monoclinic intermetallic Fe3Ni2 (space group C2/m) was studied in HSE06, where its net moment equals 2.11 μB per atom. Measurements on Fe0.6Ni0.4 (alloy, Fm-3m) find a saturation moment per atom of 1.673 μB (5 K, SQUID magnetometry). tetragonal intermetallic Rh6CuNiAl4 (space group I4/mmm) ((100) plane strained biaxially by -2.25%) was studied in PBEsol, where its net moment equals 0.14 μB per atom. Within PBEsol, FeCo2In4 (space group I4/mmm) (remark: doubtful) is found to have a net moment of 0.02 μB per atom. MnTe2 (space group P-3m1) was studied in BEEF-vdW, where its net moment equals 1.04 μB per atom. rhombohedral barium nickel oxide (Ba3NiO4) (space group R-3c) was studied in HSE06, where its net moment equals 0.25 μB per atom. monoclinic intermetallic TiAu2 (space group P2/m) was studied in HSE06, where its net moment equals 0.58 μB per atom. Within SCAN+rVV10, triclinic manganese chromium selenide (MnCr2Se4) (space group P-1) ((001) plane strained biaxially by -1%) is found to have a net moment of 0.00 μB per atom. Within AM05, cubic intermetallic NiCu7 (space group Fm-3m) (in the unit cell of PdCu7) is found to have a net moment of 0.00 μB per atom.